First-principles data

With DFT-r2SCAN, we obtain for AuVTe2 [No. 166] (pressurized to 15 GPa) a unit-cell parameter a of 3.336 Å, a unit cell dimension c of 25.37 Å, a crystal density of 10.25 g/cc, a mean nearest-neighbor separation of 2.545 Å and an average of the 4 shortest interatomic distances from the Te site of 2.556 Å. With DFT-HSE06, we obtain for CsHgN3O6 [No. 146] (-3% biaxial strain parallel to (0001)) a unit-cell parameter a of 7.689 Å, a unit cell dimension c of 9.965 Å, a crystal density of 4.604 g/cc, a mean nearest-neighbor separation of 1.525 Å, a minimum distance from Cs to its nearest neighbors of 3.134 Å and a longest Cs bond length in the first coordination shell of 3.368 Å. Measurements on unstrained CsHgN3O6 (R3) find a = 7.83 Å (powder X-ray diffraction). Calculations on GeSiO4 [No. 109] with DFT-r2SCAN yield a unit-cell parameter a of 6.081 Å, a unit cell dimension c of 5.544 Å, a crystal density of 5.336 g/cc, a mean nearest-neighbor separation of 1.783 Å, a minimum distance from Si to its nearest neighbors of 1.760 Å and a longest Si bond length in the first coordination shell of 1.857 Å. With DFT-HSE06, we obtain for Ba2ZnAsBi [P21/m] (-2% biaxial strain in the (010) plane) a unit-cell parameter a of 7.839 Å, a b of 4.753 Å, a unit cell dimension c of 9.911 Å, a crystal density of 5.858 g/cc, a mean nearest-neighbor separation of 2.766 Å and a minimum distance from Bi to its nearest neighbors of 2.801 Å. With DFT-r2SCAN, we obtain for Ga5AlP2Sb4 [No. 5] (-2.4% biaxial strain parallel to (001)) a unit-cell parameter a of 17.21 Å, a b of 5.779 Å, a unit cell dimension c of 6.026 Å, a crystal density of 5.125 g/cc, a mean nearest-neighbor separation of 2.451 Å and a minimum distance from P to its nearest neighbors of 2.370 Å. Calculations on Pd3Bi2Se2 [No. 12] (-0.75% [001] uniaxial strain) with DFT-r2SCAN yield a unit-cell parameter a of 11.89 Å, a b of 8.548 Å, a unit cell dimension c of 8.420 Å, a crystal density of 9.520 g/cc, a mean nearest-neighbor separation of 2.571 Å and a minimum distance from Bi to its nearest neighbors of 2.782 Å. Measurements on Pd3Bi2Se2 (C2/m) find a = 11.748, b = 8.433, c = 8.422 Å (293 K, X-ray powder diffraction, on the paper's own axes). With DFT-HSE06, we obtain for CsAlAsH [P3m1] (+1.6% biaxial strain in the (0001) plane) a unit-cell parameter a of 4.211 Å, a unit cell dimension c of 6.603 Å, a crystal density of 3.862 g/cc, a mean nearest-neighbor separation of 2.160 Å, a minimum distance from As to its nearest neighbors of 2.535 Å and a longest As bond length in the first coordination shell of 2.535 Å. With DFT-r2SCAN, we obtain for YSc3In2N6 [No. 38] (-2.4% biaxial strain parallel to (001)) a unit-cell parameter a of 4.534 Å, a b of 4.534 Å, a unit cell dimension c of 14.16 Å, a crystal density of 6.134 g/cc, a mean nearest-neighbor separation of 2.255 Å and a minimum distance from In to its nearest neighbors of 2.267 Å. With DFT-r2SCAN, we obtain for Mo2N [I41/amd] a unit-cell parameter a of 4.257 Å, a unit cell dimension c of 7.916 Å, a crystal density of 9.534 g/cc and a mean nearest-neighbor separation of 2.089 Å. As measured, it has a = 4.21, c = 8.06 Å (tetragonal) and a density of 9.3 g/cm³ (β, tetragonal). With DFT-r2SCAN, we obtain for AgIn8 [No. 139] (pressurized to 4 GPa) a unit-cell parameter a of 9.338 Å, a unit cell dimension c of 4.805 Å, a crystal density of 8.136 g/cc, a mean nearest-neighbor separation of 3.045 Å, a minimum distance from In to its nearest neighbors of 3.038 Å and a longest In bond length in the first coordination shell of 3.330 Å. With DFT-PBEsol, we obtain for UCu2P2O10 [No. 12] a unit-cell parameter a of 14.12 Å, a b of 5.775 Å, a unit cell dimension c of 5.040 Å, a crystal density of 4.968 g/cc, a mean nearest-neighbor separation of 1.651 Å and a lattice parameter β (conventional cell) of 107.3 degrees. As measured, it has a = 14.04, b = 5.76, c = 5.028 Å (on the paper's own axes). With r2SCAN+D3(BJ), we obtain for AuCl3 [P21/c] a unit-cell parameter a of 6.457 Å, a b of 10.98 Å, a unit cell dimension c of 6.326 Å, a crystal density of 4.865 g/cc, a mean nearest-neighbor separation of 2.283 Å and a lattice parameter β (conventional cell) of 112.5 degrees. In the lab, it shows a = 6.57, b = 11.04, c = 6.44 Å (X-ray cell quoted from Acta Cryst. 11, on the paper's own axes) and a density of 4.67 g/cm³.